First-principles data

Calculations on Mn$_2$ZnS$_3$ (space group Immm) (uniaxially strained by +4.5% along [001], zero transverse strain) with PBEsol (remark: not the ground state) yield a mean nearest-neighbour (NN) spacing of 2.488 Å, a shortest bond length from S to its first coordination sphere of 2.488 Å and a distance from S to its farthest first-shell neighbor of 2.554 Å. Calculations on a nanosheet of NbSeSI$_2$ with PBE0@PBE yield an electron affinity χ of 2.94 eV. Calculations on HfZr$_3$S$_8$ (space group Amm2) with SevenNet-0 (machine-learned potential) yield a ΔE$_f$ of -1.39 eV atom⁻¹. Calculations on MgZn$_3$O$_4$ (space group P3m1) (+2.4% (11$\bar{2}$0) biaxial strain, out-of-plane dimension fixed) with PET-OMat-S (machine-learned potential) (remark: without LO-TO splitting) yield a highest Γ-point phonon frequency of 545 1/cm. With revPBE+D3, we obtain for Sb (space group Pm$\bar{3}$m) (remark: doubtful) a density of electronic states g(E) within roughly 0.2 eV on either side of the Fermi level of 0.505 states/eV per atom. Calculations on vacancy-ordered double perovskite Cl6Cs2Pt with rev-vdW-DF2 yield an average volume per atom of 29.8 Å^3/atom. Measurements on it find a volume of 29.41 Å³/atom (diffraction). Calculations on InGa$_2$AlO$_6$ (space group R3) (-3% uniaxial strain parallel to [1$\bar{1}$00]) with PBE yield a lattice parameter c of 13.92 Å, a theoretical density of 6.027 g/cm³, a mean nearest-neighbour (NN) spacing of 1.938 Å, a shortest bond length from Al to its first coordination sphere of 1.899 Å, a distance from Al to its farthest first-shell neighbor of 1.972 Å and an average strain perpendicular to the loading direction of 0.979 %. With PBE+D4, we obtain for NaLiC$_2$ (space group Imm2) ((010) plane strained biaxially by +3%) (remark: doubtful) a lowest Γ-point phonon frequency excluding acoustic modes (imaginary reported as negative) of 184.6 1/cm. Calculations on Zr$_2$OsCu (space group P4/mmm) (+0.8% uniaxial strain parallel to [110]) with PBE yield a lattice parameter along the a axis of 3.270 Å, a lattice parameter c of 6.618 Å, a theoretical density of 10.24 g/cm³, a mean nearest-neighbour (NN) spacing of 2.831 Å, a shortest bond length from Cu to its first coordination sphere of 2.838 Å and a distance from Cu to its farthest first-shell neighbor of 2.857 Å. With PET-OMAD-S (machine-learned potential), we obtain for Ti$_3$VC$_2$N$_2$ (space group R$\bar{3}$m) (+1.6% uniaxial strain parallel to [0001]) an average volume per atom of 9.3 Å^3/atom. With rSCAN, we obtain for Sr$_2$FeNiO$_6$ (space group P4/mmm) ([001]–[100] shear strain: +3.38%) a density of electronic states g(E) within roughly 0.2 eV on either side of the Fermi level of 0.358 states/eV per atom and a maximum site-projected spin moment of 3.193 Bohr magnetons. With PBEsol, we obtain for a nanosheet of ZrPtS$_2$Se$_2$ (biaxially strained in plane by +1.6%) (remark: doubtful) a VBM depth below vacuum of 5.96 eV. With MS2, we obtain for SiGe (space group C2/c) (remark: doubtful) an electron effective mass of 0.27 m0. With PBE, we obtain for HfZrGeSiO$_8$ (space group I$\bar{4}$) (+1.5% uniaxial strain parallel to [100]) a hole conductivity effective mass (directional harmonic mean) of 1.450 m0, a strain energy E$_s$ of 1.956 meV atom⁻¹ and a uniaxial stress (tension positive) of 4.268 GPa. Calculations on MgCu$_3$S$_2$Se$_2$ (space group P3m1) with PBEsol yield a density of electronic states g(E) within roughly 0.2 eV on either side of the Fermi level of 0.600 states/eV per atom, a G$_{VRH}$ of 14.93 GPa, a polycrystalline Young's modulus (Hill) of 42.04 GPa, a C$_{11}$ of 96.57 GPa, a C$_{12}$ of 70.04 GPa and a C$_{13}$ of 56.84 GPa. Calculations on AlB$_7$As$_8$ (space group Pmm2) with optB88-vdW yield an electron effective mass of 0.34 m0.